Simulation summary

Formula	Space group	Case	Functional	Remark	Result	measured
InNaO2	I41/amd, no. 141	-	r2SCAN	-	density 5.84 g/cm³; cohesive energy 4.11 eV/atom	-
Zn3V(111) surface	Pm-3m, no. 221	-	PBE	-	work function 4.29 eV	-
ThY3N4	Pm-3m, no. 221	-	r2SCAN	-	volume 15.4 Å³/atom	-
ScCs3ICl5	C2/c, no. 15	-	r2SCAN+rVV10	-	density 3.56 g/cm³; energy above competing phases 28 meV/atom; cohesive energy 3.79 eV/atom	-
CaYSi2	Pmmn	(001) surface	r2SCAN	-	surface energy 0.56 J/m2	-
orthorhombic BeSiN2	Pna21, no. 33	-	r2SCAN+rVV10	-	energy of formation -1.46 eV/atom	-
AlAu6V2C	P2/m, no. 10	-	r2SCAN	-	density 14.37 g/cm³; energy above competing phases 38 meV/atom; cohesive energy 4.36 eV/atom; states at Fermi level 0.42 per eV per atom	-
MgCs3Cl5	I4/mcm, no. 140	-	r2SCAN	-	electronic permittivity by r2SCAN 2.51	-
Cu2Te5I2	P-3m1	-	r2SCAN+rVV10	-	volume 31.6 Å³/atom	-
silicon (dopant: indium, concentration: 10^17.15 atoms/cm³, growth temperature: 1050 °C)	-	-	HSE (25% exact exchange in Si, 33% in Ge) defect energies with mass action	an upper limit	log10 of the compensating charge per cm³ 12	-
IrSr2B(11-20) surface	P-3m1, no. 164	-	r2SCAN	-	surface energy 0.85 J/m2	-
Zn4Cu	P3m1, no. 156	-	r2SCAN	-	net moment 0.00 μB/atom	-
BiBaCsF6	Cmcm, no. 63	-	r2SCAN	-	energy of formation -3.19 eV/atom	-
rhombohedral AlSmO3	-	-	r2SCAN	-	density 7.21 g/cm³; energy above competing phases -36 meV/atom	AlSmO3 (perovskite, Pnma): density = 7.161 g/cm³ (from unit-cell volume)
InSe, doped with 10^20 cm⁻³ Mg, grown at 600 °C with anion share 0.8	-	-	VASP (PBEsol with hybrid band edges)	-	log10 of the holes per cm³ 14.76; acceptor level 0.119 eV; supersaturation 0.683 eV	-
Nb2CuLiS4	R-3m, no. 166	-	r2SCAN	-	volume 16.9 Å³/atom	-
Ga2S3(001) surface	I-4m2, no. 119	-	r2SCAN+rVV10	-	semilocal ionisation energy 6.33 eV; semilocal electron affinity 4.58 eV	-
Rb26Si6O25	P3, no. 143	-	r2SCAN	-	net moment 0.00 μB/atom	-
TlBO3	P6322, no. 182	-	HSE06	-	calculated band gap 2.01 eV	-
AlNiGd	P-62m, no. 189	-	r2SCAN	-	density 7.35 g/cm³; cohesive energy 4.63 eV/atom; states at Fermi level 0.62 per eV per atom	-
TaSbO5	P-1	-	r2SCAN	-	volume 11.8 Å³/atom	-
AlLiSi(110) surface	F-43m, no. 216	-	r2SCAN+rVV10	-	surface energy 1.04 J/m2	-
HfO2: monoclinic HfO2 with 1 Cu, 1 F and 1 H added, and 1 O removed, in charge state +1, structure 9e9b84	-	-	our DFT code (PBEsol)	-	energy from the start -1.00 eV	-
BiAsO4	I41/amd, no. 141	-	r2SCAN+D4	-	volume 14.1 Å³/atom	BiAsO4 (P21/c): volume = 13.35 Å³/atom (diffraction)